Simulation summary

Cu$_2$WS$_2$Se$_2$, 2D form, strained +1.6% along both in-plane axes by HSEsol (remark: doubtful: the step to a band edge, which was taken from another method's bands, may not hold here) => theoretical band gap 2.19 eV
BiAlO$_3$ in R3m, #160 by AM05 => theoretical band gap 2.36 eV
Ge$_2$SbAsTe$_5$ in P3m1, #156 by HSE06@PBE (remark: doubtful: the step to a band edge, which was taken from another method's bands, may not hold here) => theoretical band gap 0.34 eV
PbBrI in F$\bar{4}$3m, #216, at a pressure of 4 GPa by GW (G0W0@LDA) => theoretical band gap 2.99 eV
Tl12NFBr8 in P4/m by PW91 => theoretical band gap 1.04 eV
CuSbI4 in P2/m by HSE06 => theoretical band gap 0.81 eV
SnSiC$_2$ in P3m1, #156 by GW (G0W0@PBEsol) => theoretical band gap 2.34 eV
K$_4$ZnP$_2$ in R$\bar{3}$m, #166, (0001) plane strained biaxially by -0.5% by RPBE => theoretical band gap 1.16 eV
TaNbO$_5$ in P2/m, #10 by HSE06@PBE => theoretical band gap 4.62 eV
Hf2Ti2AlN3 in P-3m1, at 16 GPa by PBEsol => theoretical band gap 0.00 eV
germanium, 2D form by LDA => theoretical band gap 0.00 eV
Y$_2$InAs$_3$ in P$\bar{6}$m2, #187, constrained to the Y$_2$GaAs$_3$ lattice by PBEsol => theoretical band gap 0.00 eV
2H-silicon carbide, at 12 GPa, starting from the wurtzite structure by revTPSS => theoretical band gap 2.01 eV; vs experiment: SiC (2H, P63mc) at ambient pressure: band gap = 3.2 eV
Li$_4$AsH in I4$_1$/a, #88, ε_[001] = -2.25%, uniaxial by AM05 => theoretical band gap 0.90 eV
TiW in Pmmn, #59 by PBE => theoretical band gap 0.00 eV
ZrSn$_2$S$_6$ in P$\bar{3}$m1, #164, at a pressure of 3 GPa by r2SCAN+rVV10 => theoretical band gap 0.86 eV
IrPt$_2$NiSi$_4$ in Pm, #6 by LDA => theoretical band gap 0.00 eV
Y2Cl3 in C2/m, +1.2% biaxial strain in the (001) plane by HSE06@PBE => theoretical band gap 1.23 eV; vs experiment: Y2Cl3 (C2/m): optical gap = 1.14 eV (at room temperature, from optical reflectance, on a pressed powder)
Cs$_2$SiCl$_2$F$_4$ in I4/mmm, #139 by LDA => theoretical band gap 5.12 eV
Ga$_2$AlN$_3$ in P6$_3$mc, #186 by HSE06 => theoretical band gap 3.84 eV; vs experiment: Ga2AlN3 (alloy, P63mc): band gap = 4.09 eV (film, photoluminescence peak)
Sc2AlBi3 in P-6m2 by PBE+rVV10L => theoretical band gap 0.00 eV
KBiZrTiO6 in Cm by PBE => theoretical band gap 3.06 eV
cubic potassium cadmium fluoride in Pm$\bar{3}$m, #221, at a pressure of 1.5 GPa by HSE06 => theoretical band gap 5.10 eV
Ga$_2$PAs in P$\bar{4}$m2, #115 by HSE06 => theoretical band gap 1.70 eV; vs experiment: Ga2PAs (alloy, F-43m): band gap = 2.0 eV (300 K)